Calculated properties

Task: estimate the rev-vdW-DF2 result for NbRhAl2 (P4/mmm, no. 123) (remark: without LO-TO splitting).
Answer: top zone-centre optical mode 368 cm^-1

Task: estimate the PET-OMAD-S (machine-learned potential) result for NiAs-type magnesium selenide (remark: without LO-TO splitting).
Answer: top zone-centre optical mode 360 cm^-1

Task: estimate the DFT-HSE06 result for CsGeSbI6 (P312, no. 149) (at 4 GPa) (remark: without LO-TO splitting).
Answer: top zone-centre optical mode 181 cm^-1

Q: What does CAM-B3LYP give for Ca2LaTaO6 (R-3, no. 148) (remark: without LO-TO splitting)?
A: The top zone-centre optical mode is 781 cm^-1.

Q: What does DFT-PBEsol give for MoNi (Pmma, no. 51) (+2.25% shear strain between [001] and [100]) (remark: without LO-TO splitting)?
A: The top zone-centre optical mode is 262 cm^-1.

Task: estimate the DFT-PBEsol result for Cu3WAs2 (P-4m2, no. 115) (on the lattice of CrCu3As2) (remark: without LO-TO splitting).
Answer: top zone-centre optical mode 294 cm^-1

Task: estimate the DFT-HSE06 result for Ag2CuAl3 (Pm, no. 6) (remark: without LO-TO splitting).
Answer: top zone-centre optical mode 349 cm^-1

Task: estimate the DFT-PBEsol result for Ti2V2N3 (C2/m, no. 12) (remark: without LO-TO splitting).
Answer: top zone-centre optical mode 688 cm^-1

Q: What does DFT-PBEsol give for LuZrF6 (Fm-3m) (remark: without LO-TO splitting)?
A: The top zone-centre optical mode is 561 cm^-1.

Q: What does PET-MAD-S 1.6 (machine-learned potential) give for MgPbBeSnTe4 (P2/m, no. 10) (remark: without LO-TO splitting)?
A: The top zone-centre optical mode is 216 cm^-1.

Q: What does PET-MAD-S 1.6 (machine-learned potential) give for Ti2Mg (Cmcm) (remark: without LO-TO splitting)?
A: The top zone-centre optical mode is 306 cm^-1.

Task: estimate the MACE-MPA-0 (machine-learned potential) result for ordered W0.5Mo0.5O3 (R3m, no. 160) (remark: without LO-TO splitting).
Answer: top zone-centre optical mode 1012 cm^-1

Q: What does DFT-r2SCAN give for Zn3HgS4 (Cmmm) (remark: without LO-TO splitting)?
A: The top zone-centre optical mode is 320 cm^-1.

Q: What does rVV10 give for SnPtS3Se (Cm, no. 8) (+3% uniaxial strain along [001]) (remark: without LO-TO splitting)?
A: The top zone-centre optical mode is 299 cm^-1.

Q: What does DFT-PBEsol give for InGaAlN3 (Cm, no. 8) (remark: without LO-TO splitting)?
A: The top zone-centre optical mode is 693 cm^-1.

Task: estimate the MACE-MPA-0 (machine-learned potential) result for Ga5N3As2 (R3m, no. 160) (remark: without LO-TO splitting).
Answer: top zone-centre optical mode 579 cm^-1

Task: estimate the PET-MAD-S 1.6 (machine-learned potential) result for La6As2SbBi3 (C2/m, no. 12) (remark: without LO-TO splitting).
Answer: top zone-centre optical mode 141 cm^-1

Q: What does PET-OMAD-S+D3(BJ) (machine-learned potential) give for Ga2Al3As2Sb3 (R3m, no. 160) (at 1.5 GPa) (remark: without LO-TO splitting)?
A: The top zone-centre optical mode is 354 cm^-1.

Task: estimate the PET-OMat-S (machine-learned potential) result for BeHgZn2S4 (I-42m, no. 121) (remark: without LO-TO splitting).
Answer: top zone-centre optical mode 516 cm^-1

Q: What does r²SCAN+D3(BJ) give for ordered Bi2Te1.5S1.5 (Pmn2_1, no. 31) (+0.75% shear strain between [010] and [100]) (remark: without LO-TO splitting)?
A: The top zone-centre optical mode is 280 cm^-1.

Q: What does DFT-HSE06 give for Pb3CdS2Se2 (R3m) (-1.5% uniaxial strain along [11-20]) (remark: without LO-TO splitting)?
A: The top zone-centre optical mode is 237 cm^-1.

Task: estimate the PET-OMAD-S (machine-learned potential) result for In2Al3P3As2 (R3m, no. 160) (remark: without LO-TO splitting).
Answer: top zone-centre optical mode 435 cm^-1

Q: What does HISS give for cadmium gallium selenide (P-42m, no. 111) (on the lattice of ZnGa2Se4) (remark: without LO-TO splitting)?
A: The top zone-centre optical mode is 288 cm^-1.
In experiments on unstrained CdGa2Se4 (I-4), the highest zone-centre phonon is 257 cm⁻¹ (single crystal, room-temperature Raman).

Q: What does r²SCAN+D4 give for B3 aluminum arsenide (+1% biaxial strain in the (111) plane) (remark: without LO-TO splitting)?
A: The top zone-centre optical mode is 358 cm^-1.
When unstrained AlAs (zinc blende, F-43m) is measured, the highest zone-centre phonon is 363 cm⁻¹ (Raman).

Q: What does PET-OMAD-S (machine-learned potential) give for ScLiSe2 (R3m, no. 160) (remark: without LO-TO splitting)?
A: The top zone-centre optical mode is 413 cm^-1.

Q: What does HSE12s give for diyttrium carbide electride (+1.6% biaxial strain in the (0001) plane, other dimensions held) (remark: without LO-TO splitting)?
A: The top zone-centre optical mode is 384 cm^-1.

Task: estimate the DFT-r2SCAN result for copper aluminum ditelluride (I-42d, no. 122) (remark: without LO-TO splitting).
Answer: top zone-centre optical mode 319 cm^-1

Task: estimate the DFT-PBEsol result for V2NbMo (P4/mmm, no. 123) (remark: without LO-TO splitting).
Answer: top zone-centre optical mode 283 cm^-1

Task: estimate the DFT-PBEsol result for Zr3Pb (P6_3/mmc, no. 194) (remark: without LO-TO splitting).
Answer: top zone-centre optical mode 192 cm^-1

Task: estimate the DFT-r2SCAN result for PdPtNi2 (P4/mmm, no. 123) (remark: doubtful; without LO-TO splitting).
Answer: top zone-centre optical mode 233 cm^-1

Task: estimate the r²SCAN+rVV10 result for GeZr2S3Se3 (P3m1, no. 156) (+1.5% biaxial strain in the (10-10) plane, other dimensions held) (remark: without LO-TO splitting).
Answer: top zone-centre optical mode 337 cm^-1

Task: estimate the GFN1-xTB (tight binding) result for Al4NP2As (Pm, no. 6) (on the lattice of Ga4NP2As) (remark: without LO-TO splitting).
Answer: top zone-centre optical mode 411 cm^-1